DFT results

molybdenum(V) fluoride (space group C2/c) by DFT-LDA -> ΔEf -2.71 eV per atom; vs experiment: MoF5 (monoclinic, C2/m): formation enthalpy -1387.4 kJ/mol (298 K)
ordered AlP0.75As0.25 (space group Amm2), biaxial ε∥ = -3%, (010) plane by GGA-PBEsol -> frequency of the lowest Γ-point optical mode (negative values denote imaginary frequencies) 75.53 1/cm, orientation-averaged phonon thermal conductivity at 300 K 42.11 W/m-K, isotropic average of the lattice thermal conductivity tensor at 300 K in the absence of isotopic disorder 42.11 W/m-K
Nb4Mo3Pt (space group Pmmm), +3% biaxial strain in the (001) plane by HSE -> N(E) within ~0.2 eV of EF 0.498 states/eV per atom, E_strain 31.36 meV/atom, mean in-plane stress (negative in compression) 9.707 GPa
lithium hydride (space group R3m), biaxial ε∥ = -4.5%, (0001) plane by rev-vdW-DF2 -> mean atomic volume 7.5 Å³/atom; vs experiment: unstrained LiH (Fm-3m): volume 8.45 Å³/atom (diffraction)
Rh10SnPb (space group C2/m), +2% [100] uniaxial strain, lateral dimensions fixed by r²SCAN -> N(E) within ~0.4 eV of EF 1.225 states/eV per atom, E_strain 6.162 meV/atom, σ (uniaxial, tension positive) 6.229 GPa
V2CSi (space group Pmn21) by r²SCAN -> crystal density 5.113 g/cm³, mean nearest-neighbour (NN) spacing 2.110 angstrom, cell parameter a 2.820 angstrom, unit-cell parameter b 6.466 angstrom, length of lattice vector c 5.057 angstrom, average V-site bond length (first coordination sphere) 1.994 angstrom
AlB2P2Sb (space group P3m1) by revTPSS -> mean atomic volume 16.8 Å³/atom
ordered MgS0.75Te0.25 (space group R3m) by Hartree-Fock -> mean atomic volume 26.3 Å³/atom